Simulation summary

mBEEF gives cubic BaCaTiSnO6 (F-43m) a ΔHf of -2.9 eV/atom.
DFT-PBEsol predicts that tetragonal NiAu2In (P4/mmm) (remark: without LO-TO splitting) has a top zone-centre optical mode of 181 cm^-1.
SCAN gives monoclinic MgScAlHfN4 (P2/m) an electron effective mass of 0.34 m_e.
DFT-PBEsol gives orthorhombic GaAlAsSb (Pmc21) ((100) in-plane biaxial strain of +1%, no out-of-plane cell relaxation) (remark: without LO-TO splitting) a top zone-centre optical mode of 337 cm^-1.
LAK gives rhombohedral GaAl4N3As2 (R3m) (remark: doubtful: it includes the strain energy of another functional's geometry) a ΔHf of -0.7 eV/atom.
PET-MAD-S 1.6+D3(BJ) (machine-learned potential) predicts that cubic CaCdSi (F-43m) has a volume of 24 Å3/atom.
DFT-PBEsol gives rhombohedral TiCuAl2 (R3m) (remark: without LO-TO splitting) a top zone-centre optical mode of 331 cm^-1.
HSEsol gives hexagonal Hf3Sn (P63/mmc) a volume of 21 Å3/atom.
r²SCAN+SOC gives Y4SbS3 (I4/mmm) a ΔHf of -2.0 eV/atom.
revTPSS predicts that tetragonal SrMgSn3 (I-4m2) has an electronic density of states near the Fermi level (within about 0.2 eV) of 0.494 states/eV per atom.
PET-OMat-S (machine-learned potential) gives α-SnS (Pnma) (+1.2% biaxial strain in the (010) plane) (remark: without LO-TO splitting) a top zone-centre optical mode of 274 cm^-1.
DFT-PBEsol gives tetragonal Ag2InAlSe4 (I-4) a ΔHf of -0.5 eV/atom.
optPBE-vdW gives cubic MgHfIrZn (F-43m) a volume of 17 Å3/atom.
r²SCAN+rVV10 predicts that MnLi5 (Cmmm) (remark: not the ground state) has a volume of 19 Å3/atom.
SevenNet-l3i5 (machine-learned potential) gives tetragonal Ca6MgCd3InGa (I4mm) a Debye temperature (elastic) of 210.6 K.
B3PW91 gives cubic antiperovskite Ca3GeO (under 8 GPa) a calculated Eg of 0.0 eV. Measurements on Ca3GeO (Imma) at ambient pressure find a band gap of 0.8 eV (powder, diffuse reflectance).
B3LYP gives trigonal CdTiSO6 (P312) a volume of 11 Å3/atom.
r²SCAN+D3(BJ)-ATM gives monoclinic InGaAlSb2As (Cc) a volume of 28 Å3/atom.
rMS-RPBEl predicts that PtAl (Pnma) has an electronic density of states near the Fermi level (within about 0.4 eV) of 0.302 states/eV per atom.
DFT (r2SCAN) predicts that Mg2Ir3Zn3 (Amm2) has a volume of 15 Å3/atom.
DFT (r2SCAN) predicts that Ga7P3N2Sb2 (R3m) has a lowest optical phonon frequency at Γ (imaginary shown as negative) of 34.03 cm^-1.
OFR2 predicts that tetragonal Zr2Nb2CN3 (P4mm) has an electronic density of states near the Fermi level (within about 0.2 eV) of 0.354 states/eV per atom.
DFT (r2SCAN) gives hexagonal LuPdSi (P63/mmc) a Drude plasma energy ħω_p averaged over directions of 5.508 eV, an unscreened plasma energy in the basal plane of 4.563 eV, a ħω_p,c of 7.025 eV, a product of resistivity and electron mean free path, averaged over directions of 11.02 10⁻¹⁶ Ω m², a bulk resistivity × MFP, basal plane of 16.34 10⁻¹⁶ Ω m² and an out-of-plane (c-axis) ρλ product of 6.668 10⁻¹⁶ Ω m².
hybrid DFT (HSE06) gives orthorhombic CsK4ClI4 (Immm) a highest Gamma-point phonon wavenumber of the calculated cell of 119.1 cm^-1 and a mixing energy relative to Cs5ClI4 and K5ClI4 in the Immm structure of 9.436 meV per atom.